Computed values

At the PBEsol, with independent particles level, La₂CdGe₃ (space group Pnma) (gap: HSE06, wavelength: 193, period: 100, width: 30, height: 150) shows a refractive index n of the film at 193 nm of 1.06 and a thin-film extinction coefficient (k) at λ = 193 nm of 2.21. According to DFT-PBEsol, TaSe (space group R-3m) has a square-wire resistivity ρ (w = 8 nm, T = 300 K) of 86.3 uOhm cm. According to the Boltzmann equation for a metal (r2SCAN, scaled by Ziman's formula, with PBEsol's spin-orbit correction), ZrSi2-type hafnium disilicide has a phonon-limited electrical resistivity at 77 K from the Ziman formula of 1.93 uOhm cm. At the Boltzmann equation in r2SCAN level, CuAl2AsSe2 (space group I-4m2) shows a wave-like tunneling fraction of the lattice thermal conductivity at room temperature from the Boltzmann transport equation with r2SCAN of 1.05 %, an anisotropy factor κ_lat(max)/κ_lat(min) at room temperature from the BTE with the r2SCAN meta-GGA of 2.10, a 300 K lattice thermal conductivity (LTC) in the lowest-κ direction from r2SCAN Boltzmann transport calculations of 4.79 W/mK, a mean relative phonon linewidth at room temperature (r2SCAN) of 1.4 % and an average κL at room temperature (BTE, r2SCAN) of 8.29 W/mK. According to DFT-r2SCAN, ZrTiAs2 (space group P63mc) has a shear modulus μ of 75 GPa and a modulus of elasticity in tension of 189 GPa. At the DFT-r2SCAN level, LiScSi2 (space group Pnma) shows a formation energy of -0.48 eV per atom. According to DFT-r2SCAN, Sc₅SbTe₄ (space group I4/m) has a √⟨v_F²⟩ of 5.00 10⁵ m/s, a plasma energy along the a direction of 4.11 eV, an intraband plasma frequency for b-axis polarisation of 4.11 eV and a plasma energy along the c direction of 4.53 eV. At the DFT-r2SCAN level, LaPt₅ (space group P6/mmm) shows a V/N of 18.7 Å³/atom. Measurements on it find a volume of 18.42 Å³/atom (diffraction). At the DFT-r2SCAN level, the (110) surface plane of CdGa₄O₇ (space group C2/c) shows a surface energy σ of 1.25 J m-2. At the DFT-r2SCAN level, Sc₂Pd₃Si₂ (space group Pbam) shows a net magnetic moment μ of 0.00 Bohr magnetons per atom. At the DFT-r2SCAN level, CuMgO₂ (space group C2/m) shows a shear modulus μ of 81 GPa and a modulus of elasticity in tension of 207 GPa. According to r2SCAN+rVV10, Hf₃ZnO (space group Cmcm) has a theoretical band-gap energy of 0.00 eV.